| crystal | space group | case | functional | remark | result | lab value |
|---|---|---|---|---|---|---|
| Si53As | F-43m, #216 | - | HSE06 | - | volume per atom 20.1 Å3/atom | - |
| ordered Mg0.5Hg0.5O | R-3m, #166 | - | NEVPT2 | - | position of the ³T_2(³F) band of Ni²⁺ 1.078 eV; position of the ³A_2(³F) → ³T_1(³F) band of Ni²⁺ 1.82 eV; Ni²⁺ ³T_1(P) band position 3.41 eV | - |
| Fe7Pt | Im-3m, #229 | - | r2SCAN | - | magnetic moment per atom 2.47 μB/atom | - |
| MnPt4Cu3 | I4/mmm, #139 | - | r2SCAN | - | largest site-resolved magnetic moment 3.95 μB; saturation magnetic polarisation Js 0.00 T; spin polarization ratio at the Fermi energy (absolute value) 0.00 %; energy of the lowest non-ferromagnetic order relative to the ferromagnetic state -68 meV per magnetic atom | - |
| MoSn2(10-11) slab | P6222, #180 | - | RPBE | - | RPBE molecular adsorption energy of N2 -0.44 eV | - |
| Mg2AlCr3S8(01-12) slab | R-3m, #166 | - | r2SCAN | - | r2SCAN molecular adsorption energy of CH4 -0.26 eV | - |
| MgIn2GeN4 | Pmn21, #31 | - | r2SCAN | - | DOS effective mass of electrons mde 0.15 m0; hole density-of-states effective mass 2.13 m0; minimum interband spacing to the next-higher band over near-edge electron states 2.67 eV; lightest principal electron mass 0.16 m0; maximum directional electron effective mass 0.16 m0; splitting between the spin-up and spin-down conduction band minima 0.00 eV | - |
| magnesium telluromolybdate(001) slab | P21212, #18 | - | r²SCAN+rVV10 | - | ionisation energy 8.19 eV | - |
| Zn2PN3 | Cmc21, #36 | - | r2SCAN | - | electronic contribution to the dielectric constant from r2SCAN 5.01 | - |
| BaPd2In | Pmmn, #59 | neutral vacant Ba site (Va_Ba) | r2SCAN | - | change in total cell magnetization due to one vacancy 0.00 μB | - |
| TmBiPo3 | R3m | - | r²SCAN+rVV10 | 4f moments left out | magnetic moment per atom 0.00 μB/atom | - |
| ordered GeSe0.5S0.5 | Pmc21, #26 | - | evGW0 from r²SCAN | - | evGW0 direct band gap 1.79 eV | GeSe0.5S0.5 (alloy, Pnma): smallest direct gap = 1.38 eV (polarised absorption and photoreflectance) |
| Zr6Ni7Al16 | Fm-3m | - | r2SCAN | - | B0 141 GPa | - |
| AgZnInSe3 | Cm | - | the study of doping limits (r²SCAN+rVV10, against HSE06's band edges) | - | n-type doping limit below the conduction band minimum 0.04 eV; p-type Fermi-level pinning energy above the valence-band maximum 0.09 eV; higher of the two doping limits, each measured into the gap from its band edge 0.09 eV | - |
| ordered Hf0.875Zr0.125O2 | P-1, #2 | substitutional H on the O site (H_O) | the study of a defect in HSE06 (with r²SCAN's lattice and size correction) | - | depth of the defect donor level from the conduction band edge (HSE06 hybrid functional) 0.57 eV; HSE06 acceptor ionisation energy of the defect, measured from the top of the valence band 5.41 eV; HSE06 energy separation between the deepest defect level and the nearest band edge 0.57 eV | - |
| Th6MnTl2 | P-62m, #189 | - | revTPSS | - | ρ_calc 12.31 g/cm^3; density of states at the Fermi energy 0.87 per eV per atom | - |
| Pb7CrSn8Te16 | P1, #1 | - | HSEsol | - | theoretical energy band gap 0.00 eV | - |
| LiCdVO4 | Cmcm | - | r²SCAN+U | - | volume per atom 12.3 Å3/atom | - |
| Mg3Al14O24 | Cm, #8 | - | r²SCAN+rVV10 | - | B0 204 GPa | - |
| orthorhombic CaVO3(021) slab | Pnma, #62 | - | PBEsol | - | surface energy per unit area 1.28 J/m^2 | - |
| Ta2CoSi2 | C2/m, #12 | - | r2SCAN | - | largest site-resolved magnetic moment 0.62 μB; saturation magnetic polarisation Js 0.00 T; spin polarization ratio at the Fermi energy (absolute value) 0.00 %; energy of the lowest non-ferromagnetic order relative to the ferromagnetic state -20 meV per magnetic atom | - |
| Ca4FeZr4Ge7O28 | P1, #1 | - | r2SCAN | the magnetic order is undecided | magnetic moment per atom 0.09 μB/atom | - |
| Tl8MgSn7P8S32 | P1, #1 | - | HSEsol | - | formation enthalpy -0.47 eV atom⁻¹ | - |
| Y2FeCrO6 | P21/c | - | r²SCANh | - | largest site-resolved magnetic moment 3.97 μB; saturation magnetic polarisation Js 0.21 T; energy of the lowest non-ferromagnetic order relative to the ferromagnetic state -44 meV per magnetic atom | - |